Computed values

formula  space group  case  theory  volume [Å³ per atom]  experimental value
tetragonal LiBO2  I-42d, tetragonal  (001) biaxial strain, ε = -0.75%  DFT (PBEsol)  7.1  unstrained LiBO2 (P21/c): volume 9.26 Å³/atom (diffraction)
tetragonal Sc2GaN3  I4/mmm, tetragonal  -  DFT (PBEsol)  10.7  -
CsCl-type IrAl  -  under 5 GPa pressure  DFT (PBE)  13.4  -
tetragonal In2GaN3  I4/mmm, tetragonal  -  TPSS  11.9  -
cubic ordered Mg0.75Zn0.25S  P-43m, cubic  -  PET-OMAD-S (machine-learned potential)  21.7  -
L12 NbRh3  -  -  DFT (PBEsol)  14.2  volume 14.34 Å³/atom (diffraction)
tetragonal TiW2Al  P4/mmm, tetragonal  -  PET-OMAD-S (machine-learned potential)  15.4  -
c-BAs  -  under 4 GPa pressure  DFT (PBE)  13.6  BAs (F-43m) at ambient pressure: volume 13.63 Å³/atom (diffraction)
hexagonal close-packed Ag  -  initial structure: hcp  MEAM (force field)  16.9  volume 17.81 Å³/atom (diffraction)
Sr2Bi  I4/mmm  -  DFT (PBEsol)  38.0  volume 36.98 Å³/atom (diffraction)
rhombohedral Zr2TiB6  R-3m, rhombohedral  -  DFT (PBEsol)  9.6  -
hcp Y  P63/mmc  at 1.5 GPa  MEAM (force field)  32.1  Y (P63/mmc) at ambient pressure: volume 33.01 Å³/atom (diffraction)
AlB2-type ScB2  P6/mmm  -  SCAN  10.0  volume 10.08 Å³/atom (diffraction)
cubic TaMo  Pm-3m, cubic  -  MS2  16.4  -
trigonal TiRuCN  P3m1, trigonal  -  MACE-MPA-0 (machine-learned potential)  10.3  -
trigonal ordered Sc0.5Ga0.5N  P3m1, trigonal  (0001) biaxial strain, ε = -1.5%  RPBE  13.4  -
rhombohedral ZnSiN2  R-3m, rhombohedral  (11-20) biaxial strain, ε = -1%  DFT (PBEsol)  8.4  -
c-BP  -  -  DFT-LDA  11.3  volume 11.68 Å³/atom (diffraction)
Cu3Au-type ScPt3  -  -  DFT (PBEsol)  15.4  volume 15.45 Å³/atom (diffraction)
rhombohedral NaNGeO  R3m, rhombohedral  -  WC  17.7  -
hexagonal ZnTe  P63mc, hexagonal  -  DFT (PBEsol)  28.0  volume 27.59 Å³/atom (diffraction)
TaNbAl6  Cmmm  -  vdW-DF-cx  15.9  -
rock-salt PbSe  Fm-3m  -  r²SCAN+rVV10  29.1  volume 28.45 Å³/atom (120 K, diffraction)
Cu3Au-type NbIr3  -  -  vdW-DF2  16.2  volume 14.72 Å³/atom (diffraction)
rutile-type SiO2  -  under 5 GPa pressure  rigid-ion Morse (force field)  8.2  SiO2 (P42/mnm) at ambient pressure: volume 7.75 Å³/atom (diffraction)
cubic IrAu  Pm-3m, cubic  -  DFT (PBE)  16.1  -
scheelite-type KTcO4  I41/a, tetragonal  -  DFT (PBEsol)  16.8  volume 16.99 Å³/atom (diffraction)
rhombohedral ordered Mg0.5Zn0.5O  R-3m, rhombohedral  (0001) biaxial strain, ε = +1.5%  PET-MAD-S 1.6 (machine-learned potential)  9.7  -
layered LiRhO2  -  -  MACE-MPA-0 (machine-learned potential)  9.8  -
tetragonal PdSiGe  I-4m2, tetragonal  -  PET-OMat-S (machine-learned potential)  17.7  -
tetragonal Pt3Ga  I4/mcm, tetragonal  -  DFT (PBEsol)  14.7  Pt3Ga (P4/mbm): volume 14.76 Å³/atom (diffraction)
chalcopyrite CuTlSe2  -  -  PET-OMAD-S (machine-learned potential)  25.1  volume 24.81 Å³/atom (diffraction)